How well do first-principles methods describe Bi2Al4O9 (Pbam)?

Bulk modulus. Calculations give 113 GPa with DFT-PBEsol, 120.7 GPa with the RPA on the bulk modulus (on r2SCAN's orbitals), 122 GPa with DFT-r2SCAN and 127 GPa with r2SCAN+rVV10. In the lab it is 122 GPa (synchrotron powder XRD in diamond anvil cell).

Density. Calculations give 6.28 g/cm³ with r2SCAN+rVV10, 6.21 g/cm³ with DFT-HSE06, 6.215 g/cm³ with DFT-PBEsol, 6.002 g/cm³ with DFT-PBE, 6.21 g/cm³ with DFT-r2SCAN, 6.171 g/cm³ with derived from the RPA on the volume (on r2SCAN's orbitals) and 6.33 g/cm³ with r2SCAN0. In the lab it is 6.12 g/cm³ and 6220 kg/m³, or 6.22 g/cm³.

Volume. Calculations give 12.02 Å³/atom with the RPA on the volume (on r2SCAN's orbitals), 11.93 Å³/atom with DFT-PBEsol, 11.95 Å³/atom with PET-OMat-S+D3(BJ) (machine-learned potential), 11.81 Å³/atom with r2SCAN+rVV10, 11.71 Å³/atom with r2SCAN0, 11.92 Å³/atom with PET-MAD-S 1.6 (machine-learned potential), 11.94 Å³/atom with DFT-r2SCAN, 11.93 Å³/atom with DFT-HSE06, 12.36 Å³/atom with DFT-PBE and 11.92 Å³/atom with PET-OMAD-S (machine-learned potential). Measurements give 11.91 Å³/atom (diffraction), 11.87 Å³/atom (diffraction) and 11.91 Å³/atom (300 K, diffraction).

Highest zone-center phonon (calculated without LO-TO splitting). Calculations give 927 cm⁻¹ with DFT-r2SCAN, 934 cm⁻¹ with DFT-HSE06 and 948 cm⁻¹ with r2SCAN0. In the lab it is 922 cm⁻¹ (powder, FTIR absorption peak).